Simulation summary

Formula  Symmetry  Case  experimental value  Theory  Remark  Formation enthalpy [eV/atom]
NbSnS2Se2  Pmm2  -  -  PBE+D3(BJ)  -  -0.55
intermetallic Ti2CoAl3  P4mm  -  -  MACE-MPA-0 (machine-learned potential)  -  -0.33
ZrTi2Si3O12  P1  -  -  SCAN  doubtful: it includes the strain energy of another functional's geometry  -3.20
Ta3W2Cr3N4 (tantalum tungsten chromium nitride)  P4mm  -  -  PET-OMat-S (machine-learned potential)  -  -0.61
Lu5Sc3Te (lutetium scandium telluride)  P-62m  -  -  SevenNet-0 (machine-learned potential)  -  -0.27
GePbCSn  R3m  -  -  DFT-PBEsol  -  0.81
In9AlGa2Se12 (indium aluminum gallium selenide)  P31m  -  -  MACE-MPA-0+D3(BJ) (machine-learned potential)  -  -0.52
Sn5S4Se6  P-3m1  -  -  PET-OMat-S+D3(BJ) (machine-learned potential)  -  -0.43
Si3Ge5  Cm  -  -  DFT-r2SCAN  -  0.09
Ti2Sn3S10 (titanium tin sulfide)  C2/m  -  -  MACE-MPA-0+D3(BJ) (machine-learned potential)  -  -0.86
Pb3SSeTe  P3m1  -  -  DFT-PBE  doubtful: it includes the strain energy of another functional's geometry  -0.47
SnGe2SSe2  P3m1  -  -  DFT-PBEsol  -  -0.32
MoAlSi  P3212  -  -  LAK  doubtful: it includes the strain energy of another functional's geometry  -0.37
Pd4Te5Se3  P3m1  -  -  PET-OMAD-S (machine-learned potential)  -  -0.33
monoclinic sodium hydroxide  P2_1/m  -  NaOH (α, Cmcm): formation enthalpy -426.6 kJ/mol (298 K)  DFT-r2SCAN  doubtful: it includes the strain energy of another functional's geometry  -1.46
Si3H  P-3m1  -  -  LAK  doubtful: it includes the strain energy of another functional's geometry  0.01
InGa2P2As  P3m1  -  -  DFT-r2SCAN  doubtful: it includes the strain energy of another functional's geometry  -0.43
Al2NP  P3m1  -  -  MACE-MPA-0 (machine-learned potential)  -  -0.80
GeSi2N4  P2_1/m  -  -  DFT (LDA)  -  -1.11
Sn2SiGeO8  Pmmm  -  -  MACE-MPA-0 (machine-learned potential)  -  -1.90
CSi2  Cm  -  -  DFT-r2SCAN  doubtful: it includes the strain energy of another functional's geometry  0.21
CuInO2  P3m1  -  -  DFT-PBE  -  -0.85
LaTaO4  Cmc21  -  -  MACE-MPA-0+D3(BJ) (machine-learned potential)  -  -3.47
MoPb2  P6222  -  -  DFT-PBEsol  -  0.67
Sn4Ge3C  P-43m  -  -  DFT-PBE  -  0.35
InSbSeTe2  R3m  two-dimensional (2D) nanosheet, 1 layer  -  DFT (LDA)  doubtful: it includes the strain energy of another functional's geometry  -0.21
HfTiO4 (hafnium titanate)  P2_1/m  -  HfTiO4 (orthorhombic alpha-PbO2 type, disordered, Pbcn): formation enthalpy -2034 kJ/mol (powder, 298 K, oxide-melt solution calorimetry with tabulated oxide enthalpies)  MACE-MPA-0 (machine-learned potential)  doubtful  -3.41
CuAs2 (copper arsenide)  Pnnm  -  -  DFT-PBE  -  0.08
Mo3SnS8  P-6m2  -  -  rev-vdW-DF2  -  -0.75
YMn6Sn6  P6/mmm  -  -  DFT-PBE  -  -0.15
PdNiGeSi  Pmc2_1  -  -  DFT-PBEsol  -  -0.50
InGaScAlO6  R3  -  -  MACE-MPA-0 (machine-learned potential)  -  -2.60